With PBEsol, we obtain for MgSrZnN2 in I4mm a frequency of the lowest Γ-point optical mode (negative values denote imaginary frequencies) of -183.1 1/cm. In experiments on Cu3N (cubic anti-ReO3, Pm-3m), the highest zone-centre phonon is 629.1 cm⁻¹ (film, FTIR reflectivity and transmissivity). With HSE06, we obtain for cubic Cu3N in Pm-3m, cubic (remark: without LO-TO splitting) a highest phonon wavenumber at q = 0 (without LO–TO splitting) of 661 1/cm. Calculations on Sn2Pb3Se6 in C2 (on the lattice of Sn2Ge3Se6) with PET-MAD-S 1.6 (machine-learned potential) (remark: without LO-TO splitting) yield a highest phonon wavenumber at q = 0 (without LO–TO splitting) of 190 1/cm. With PET-OMat-S (machine-learned potential), we obtain for Mg2CoAl3 in P63/mmc an enthalpy of formation of -0.20 eV atom⁻¹. Calculations on orthorhombic CsCaBr2Cl in Cmmm, orthorhombic with MACE-MPA-0+D3(BJ) (machine-learned potential) yield a V/N of 34.7 Å3/atom. Calculations on wurtzite-derived Mg2SbN3 with PBEsol (remark: doubtful: two programs disagree under PBEsol) yield an enthalpy of formation of -0.44 eV atom⁻¹. Calculations on tetragonal NaLiCdSnTe4 in I-4, tetragonal with r2SCAN (remark: doubtful) yield a conduction-band effective mass of 0.67 m_e. Calculations on trigonal TaNbCSe2 in P3m1, trigonal with HSE06+D3(BJ) yield an enthalpy of formation of -0.95 eV atom⁻¹. Calculations on hexagonal ordered Mg0.5Zn1.5Cu in P6/mmm, hexagonal with rev-vdW-DF2 yield a V/N of 15.1 Å3/atom. Calculations on monoclinic ordered BeZnSe0.5S1.5 in Cm, monoclinic with HSE06 (remark: doubtful: it includes the strain energy of another functional's geometry) yield a mixing enthalpy with respect to Cm BeZnSe2 and Cm BeZnS2 of 4.526 meV atom⁻¹. Calculations on Mn2C in I4/mcm with PBEsol yield a magnetic moment of 0.19 μ_B/atom. With HSE06, we obtain for tetragonal Ta2PdSb3 in P-4m2, tetragonal (lattice fixed to that of Zr2PdSb3) (remark: without LO-TO splitting) a highest phonon wavenumber at q = 0 (without LO–TO splitting) of 160 1/cm. With HSE12s, we obtain for tetragonal MnFeGa in I4mm, tetragonal a N(E) within ~0.2 eV of E_F of 0.512 states/eV per atom, a spin polarisation near the Fermi level of -55.67 % and a largest atomic spin magnetic moment of 4.168 Bohr magnetons. With r2SCAN, we obtain for trigonal AgNi2InSb in P3m1, trigonal (lattice fixed to that of CoNi2InSb) an electrical resistivity at 300 K of 7.5 μΩ·cm. With SG4, we obtain for cubic MgPt6Ag in Fm-3m, cubic a K_0 of 230 GPa. Calculations on rhombohedral ordered PbGe0.5Sn0.5 in R-3m, rhombohedral with PBEsol yield a N(E) within ~0.2 eV of E_F of 0.210 states/eV per atom. With rev-vdW-DF2, we obtain for cubic Ca6SnSe2S6 in Fm-3m, cubic (remark: without LO-TO splitting) a highest phonon wavenumber at q = 0 (without LO–TO splitting) of 296 1/cm. With r2SCAN, we obtain for tetragonal VIr (remark: without LO-TO splitting) a highest phonon wavenumber at q = 0 (without LO–TO splitting) of 245 1/cm. With rVV10, we obtain for triclinic Pt2Te2ClF3 in P1, triclinic a frequency of the lowest Γ-point optical mode (negative values denote imaginary frequencies) of 61.79 1/cm. With sX-LDA, we obtain for monoclinic CaSn4Se3S2 in Cm, monoclinic a theoretical band gap E_g of 0.53 eV. Experiment gives Ni2In3 (P-3m1) a volume of 17.65 Å³/atom (diffraction). Calculations on trigonal Ni2In3 in P-3m1, trigonal with HSE06 yield a V/N of 17.6 Å3/atom. With HISS, we obtain for monoclinic Y2InSc3O6 in C2/m, monoclinic a V/N of 16.1 Å3/atom. Calculations on trigonal Cd2ZnTe3 in P3m1, trigonal (+1% (0001) biaxial strain, out-of-plane dimension fixed) with PBEsol (remark: without LO-TO splitting) yield a highest phonon wavenumber at q = 0 (without LO–TO splitting) of 176 1/cm. Calculations on LaAu4ZnIn in I-4m2 (on the lattice of SrAu4ZnIn) with HISS yield a theoretical band gap E_g of 0.00 eV.